Computed values

Calculations on PtCrO2 (C2/m) with LDA (remark: doubtful: it includes the strain energy of another functional's geometry) yield a heat of formation of -1.64 eV atom⁻¹.
Calculations on Zr₃SSe₅ (P3m1) with SevenNet-0 (machine-learned potential) (remark: doubtful: it includes the strain energy of another functional's geometry) yield a heat of formation of -1.35 eV atom⁻¹.
Calculations on Pt₃TiSe₈ (C2/m) with r²SCAN (remark: doubtful: it includes the strain energy of another functional's geometry) yield a heat of formation of -0.62 eV atom⁻¹.
With GGA-PBE, we obtain for HfZrNi2Sn2 (R3m) (-2% uniaxial strain along [0001]) a me* of 0.50 m_e.
With LDA, we obtain for ZrAg (P4/nmm) (on the lattice of TiAg) (remark: doubtful) a DOS near EF (about ±0.2 eV) of 0.595 states/eV per atom and a mean Fermi speed of 4.005 10⁵ m/s.
Calculations on AlZrB₄ (Pmmm) with GGA-PBE yield a θD^el of 831.8 K.
Calculations on ordered Si₀.₅Ge₀.₅ (Pmma) (at 1.5 GPa) with HSE yield a calculated smallest valence-to-conduction band gap at the same k-point of 1.135 eV.
With GGA-PBE, we obtain for AuKBrI (R3m) (at 1.5 GPa) a lattice parameter a of 4.742 Å, a theoretical density of 5.625 g/cm³, an average nearest-neighbor distance ⟨dNN⟩ of 2.930 Å and a ⟨dNN⟩ (Au site, 6-fold coordination) of 3.195 Å.
With GGA-PBEsol, we obtain for Sn₆Re₆Lu (P6/mmm) ((0001)-plane biaxial strain: -1.2%) an atomic volume of 18.2 Å³ per atom.
Calculations on willemite-II Si₃N₄ ((111)-plane biaxial strain: +2.4%) with GFN1-xTB (tight binding) yield an energy relative to the unstrained structure of 15.80 meV/atom and a mean biaxial stress (tension positive) of 9.878 GPa.
With PBE+D3(BJ), we obtain for rock-salt InTe (at 3 GPa) an atomic volume of 27.7 Å³ per atom. When InTe (Fm-3m) at ambient pressure is measured, the volume is 29.22 Å³/atom (diffraction).
With r²SCAN, we obtain for AlGa₅N₅P (P3m1) a DOS near EF (about ±0.4 eV) of 0.040 states/eV per atom.
With LDA, we obtain for fluorite-type LuH₂ (Fm-3m) a c44 of 84.34 GPa, a VRH Poisson's ratio of 0.241, an aggregate compressional wave velocity VP of 4.406 km/s, a polycrystalline shear wave velocity of 2.575 km/s and a θD^el of 396.4 K. In the lab, LuH2 (Fm-3m) shows a Debye temperature of 361 K.
With PBE0, we obtain for HfNiSi (F-43m) (at 16 GPa) a calculated smallest valence-to-conduction band gap at the same k-point of 2.235 eV.
With GGA-PBE, we obtain for Mg₃BeO₄ (Cm) an atomic volume of 10.8 Å³ per atom.
With GGA-PBE, we obtain for rhombohedral TiBaO₃ (+1.6% [0001] uniaxial strain, lateral dimensions fixed) a calculated smallest valence-to-conduction band gap at the same k-point of 3.263 eV. Experiment gives unstrained TiBaO3 (tetragonal, P4mm) a smallest direct gap of 3.05 eV (single crystal, 298 K, from k^2 extrapolation, optical absorption edge).
Calculations on ordered Sn₀.₁Si₀.₄Ge₀.₅ (I-4) with PET-MAD-S 1.6 (machine-learned potential) (remark: without LO-TO splitting) yield a highest phonon wavenumber at q = 0 (without LO–TO splitting) of 397 cm⁻¹.
Calculations on ordered Mg₀.₅Zn₀.₅O (P3m1) (under biaxial strain of +3% in the (0001) plane, other dimensions fixed) with GGA-PBEsol yield a total (electronic + ionic) dielectric constant of 8.7.
Calculations on YScTa2O8 (P2) with SevenNet-l3i5 (machine-learned potential) yield a lowest optical-branch frequency at the BZ center (negative for an imaginary mode) of 99.55 cm⁻¹.
Calculations on C (Fd-3m) ((110)-plane biaxial strain: +3%) with GFN1-xTB (tight binding) (remark: without LO-TO splitting) yield a highest phonon wavenumber at q = 0 (without LO–TO splitting) of 1291 cm⁻¹. Experimentally, unstrained C (diamond, Fd-3m) has a highest zone-centre phonon of 1332 cm⁻¹ (single crystal, Raman).
Calculations on ordered PtGe₀.₃₇₅Si₀.₆₂₅ (Pm) with LDA yield a DOS near EF (about ±0.4 eV) of 0.252 states/eV per atom.
Calculations on ordered CdS₀.₅Se₀.₅ (P3m1) with r²SCAN (remark: without LO-TO splitting) yield a highest phonon wavenumber at q = 0 (without LO–TO splitting) of 261 cm⁻¹.
With GGA-PBE, we obtain for SnMgSi₂O₇ (C2) (under +1.12% shear between [001] and [010]) (remark: doubtful) a hole conductivity effective mass (directional harmonic mean) of 2.401 m_e.
Calculations on naquite (FeSi) ((111)-plane biaxial strain: -2%) with PBE0 yield a calculated band gap Eg of 2.22 eV. Experimentally, unstrained FeSi (cubic, P213) has a band gap of 0.06 eV (approximate, below 100 K; gap closes at higher temperature).
With GGA-PBEsol, we obtain for ordered In₀.₇₅Ga₀.₂₅N (P-43m) an estimated Vickers hardness (empirical correlation) of 9.280 GPa, an aggregate compressional wave velocity VP of 5.792 km/s, a polycrystalline shear wave velocity of 3.013 km/s and a θD^el of 412.4 K.
Calculations on Ruddlesden–Popper Sr3Ti2O7 (I4/mmm) (-2% biaxial strain in the (001) plane) with GGA-PBE yield a hole conductivity effective mass (directional harmonic mean) of 1.401 m_e, an energy relative to the unstrained structure of 10.05 meV/atom and a mean biaxial stress (tension positive) of -6.245 GPa.
With GGA-PBE, we obtain for CrZr₂Si₆ (C222) ((100)-plane biaxial strain: -2.4%) an atomic volume of 14.6 Å³ per atom.
Calculations on cubic LaAlO3 (Pm-3m) with GGA-PBEsol (remark: doubtful) yield a hole conductivity effective mass (directional harmonic mean) of 0.901 m_e.
With PBE+D3(BJ), we obtain for WNbN₂I₂ (Cm) a heat of formation of -0.12 eV atom⁻¹.
With GGA-PBE, we obtain for Fe2Co2PtNi (Amm2) (+2% biaxial strain in the (001) plane) a net magnetic moment μ of 1.68 μ_B/atom.
With GGA-PBE, we obtain for LiCl (P6₃mc) (+1.6% [0001] uniaxial strain) a lowest optical-branch frequency at the BZ center (negative for an imaginary mode) of 71.70 cm⁻¹ and a relative permittivity εr (electronic contribution, averaged over directions) of 2.451. In the lab, unstrained LiCl (Fm-3m) shows an electronic permittivity of 2.79.
Calculations on RbLiTa2O6 (R3m) with GGA-PBEsol yield a calculated band gap Eg of 2.54 eV.